{"compound": "ordered Cd0.2Zn0.8S", "space_group": "P3m1", "method": "HSE", "computed lowest direct bandgap [eV]": 2.57, "computed energy gap including spin-orbit interaction [eV]": 2.54, "expt.": "Cd0.2Zn0.8S (alloy, F-43m): band gap 3.25 eV (film, 190 nm, optical absorption)"}
{"compound": "Zn3Cs2S4", "space_group": "Ibam", "method": "HSE", "computed lowest direct bandgap [eV]": 4.09, "computed energy gap including spin-orbit interaction [eV]": 4.04}
{"compound": "chalcopyrite-type ZnSiP2", "system": "spin polarisation off", "method": "HSEsol", "computed lowest direct bandgap [eV]": 1.87, "ρ_calc [g/cm^3]": 3.45, "expt.": "ZnSiP2 (I-42d): smallest direct gap 2.96 eV (300 K, electroreflectance); ZnSiP2 (chalcopyrite, I-42d): density 3.35 g/cm³ (pycnometric)"}
{"compound": "Li2CN2", "space_group": "I4/mmm", "method": "HSE", "computed lowest direct bandgap [eV]": 4.92}